Simulation summary

Calculations on silicon ditelluride (Ibam, no. 72) with r2SCAN+rVV10 yield a formation energy of -0.05 eV per atom.
Calculations on the MnCd (110) surface (Pm3̄m, no. 221) with DFT-r2SCAN yield a work function of 4.24 eV.
Calculations on Ba₄Mn₃O₁₀ (Cmce, no. 64) with r2SCAN+U yield a largest atomic moment of 2.55 μB, a magnetisation of 0.00 T and a lead of parallel spins over the best other order of -20 meV per magnetic atom. Experimentally, it has an ordered moment of 2.23 μB (orthorhombic, zigzag chains of face-sharing trimers, powder, for Mn, neutron diffraction).
With r2SCAN+rVV10, we obtain for RbAs (P2₁2₁2₁, no. 19) a shear modulus of 8 GPa and a Young's modulus of 22 GPa.